Within HSE06+D3, the lithium cadmium indium sulfide LiCd2InS4 (P2/m, No. 10) is found to have a computed VBM–CBM gap of 2.37 eV.

In experiments on Ag3AuSe2 (I4132), the volume is 20.62 Å³/atom (diffraction). Within r2SCAN+rVV10, Ag3AuSe2 (I4132) is found to have a volume per atom of 20.5 Å³ per atom.

Within a learned potential (on structures that it relaxed and DFT didn't), CaAs2O6 (P-31m, No. 162) (ion: Li, by: interstitial, directions: 1) is found to have a lithium interstitial migration energy along the most favorable pathway (machine-learning potential) of 0.85 eV.

the scandium titanium carbide Sc2Ti3C4 (C2/m, No. 12) was studied in r2SCAN meta-GGA, where its formation enthalpy equals -0.81 eV per atom.

Within r2SCAN meta-GGA, Ca3Ga2As2S2 (R-3m, No. 166) is found to have a computed VBM–CBM gap of 1.00 eV.

Within r2SCAN meta-GGA, the (01-12) facet of gold aluminum oxide Au2AlO2 (R-3m, No. 166) is found to have an electron work function of 5.62 eV.

(COS)(CO2)5 (P21, No. 4) was studied in r2SCAN+rVV10, where its bulk modulus B_0 equals 10 GPa.

Within GGA-PBEsol, PdPtCdSn intermetallic (Cmcm, No. 63) is found to have a formation enthalpy of -0.45 eV per atom.

the lanthanum cobalt nitride LaCoN2 (P4/nmm, No. 129) was studied in r2SCAN meta-GGA, where its modulus of rigidity equals 56 GPa and its tensile modulus equals 149 GPa.

Within band alignment (HSE06, as a correction to r2SCAN+rVV10), the (100) surface of rock-salt MnTe (Fm-3m) (remark: about 0.5 eV less on a face of like energy; a learned potential puts a cut that couldn't be used 0.05 J/m² lower) is found to have a ΔE_c relative to Si (HSE06, lowest-energy surface) of 0.72 eV.

Bi3SnTa3WO16 (C2) was studied in r2SCAN meta-GGA, where its net magnetic moment μ equals 0.00 μB/atom.

Within HSE06 hybrid DFT, Cs6Ta5NbBrF35 (P1) is found to have a computed E_g (with SOC) of 4.41 eV.

Within r2SCAN meta-GGA, the H_i defect in orthorhombic platinum monogermanide (remark: in a cell of 16 atoms) is found to have a binding energy for single-H insertion of -1.17 eV and a ΔV_rel(H_i) of 9.1 Å³.

zinc silicon arsenide (P-42c, No. 112) was studied in r2SCAN meta-GGA, where its volume per atom equals 21.4 Å³ per atom.

the yttrium iron silicide YFe2Si3 (P-3m1, No. 164) was studied in r2SCAN meta-GGA, where its computed VBM–CBM gap equals 0.00 eV.

rhombohedral double perovskite Ba2BiSbO6 was studied in r2SCAN meta-GGA, where its net magnetic moment μ equals 0.00 μB/atom.

Within r2SCAN+rVV10, the (0001) surface of Ba2Pt3Ge3 (P63/mcm) is found to have an electron work function of 1.80 eV.

Sc4HfSiO4(AsO4)4 (Imma, No. 74) was studied in r2SCAN meta-GGA, where its volume per atom equals 11.4 Å³ per atom.

Experimentally, BaBiO3 (orthorhombic) has a density of 7.88 g/cm³. Within r2SCAN meta-GGA, barium bismuthate (Pnnm, No. 58) is found to have a density of 7.54 g/cc, a decomposition energy (negative if stable) of 71 meV/atom and an atomization energy per atom of 4.49 eV per atom.

NiAs-type CuSn was studied in r2SCAN meta-GGA, where its modulus of rigidity equals 42 GPa and its tensile modulus equals 109 GPa.

Ge as a dilute alloying solute in chromium disilicide (I4/mmm, No. 139) was studied in r2SCAN meta-GGA, where its E_sol(Ge_Si) equals 0.62 eV, its Si-site substitutional solution enthalpy of Ge at solute saturation equals 0.62 eV and its Ge_Si defect relaxation volume ΔV_rel equals 2.9 Å³.

As measured, Hf0.5Zr0.5O2 (alloy, Pca21) has a static permittivity of 36 (10 nm film, 1 kHz, zero bias, oxygen-rich (10 s ozone dose), ferroelectric, small-signal capacitance). Within r2SCAN meta-GGA, HZO (P-1, No. 2) is found to have a static dielectric constant of 18.7.

Experimentally, YSi2 (phase not stated) has a density of 4.39 g/cm³. yttrium disilicide (P42/mmc, No. 131) was studied in r2SCAN meta-GGA, where its density equals 4.19 g/cc, its decomposition energy (negative if stable) equals 91 meV/atom, its atomization energy per atom equals 5.04 eV per atom and its total density of states (TDOS) at E_F equals 0.52 per eV per atom.

Within r2SCAN+rVV10, CsYO2 (R-3m) is found to have a formation enthalpy of -2.97 eV per atom.

the lithium copper silicide LiCu2Si (Fm-3m, No. 225) was studied in r2SCAN meta-GGA, where its modulus of rigidity equals 63.1 GPa and its tensile modulus equals 161 GPa.

Within r2SCAN meta-GGA, Be11Al2Si11P24 (001) (C2, No. 5) is found to have a surface energy per unit area of 1.14 J/m².

Within r2SCAN+rVV10, Ra2InSb2F (P-4m2, No. 115) is found to have a bulk modulus B_0 of 42 GPa.

Ba3Ge2Se2 (Amm2, No. 38) was studied in HSE06 hybrid DFT, where its computed VBM–CBM gap equals 1.62 eV.

Within r2SCAN meta-GGA, Cs5NiAs2 (P-3m1) is found to have a volume per atom of 50.7 Å³ per atom.

lithium hafnium chloride (P-31m, No. 162) was studied in HSE06+D3, where its computed minimum direct energy gap equals 5.34 eV and its density equals 3.62 g/cc.

Within r2SCAN meta-GGA, the hafnium cobalt hydride HfCoH2 (Pnma, No. 62) is found to have a density of 10.80 g/cc, an atomization energy per atom of 4.31 eV per atom and a total density of states (TDOS) at E_F of 0.128 per eV per atom.

the cesium thorium antimonide CsTh2Sb3 (P-3m1, No. 164) was studied in r2SCAN+rVV10, where its volume per atom equals 38.6 Å³ per atom.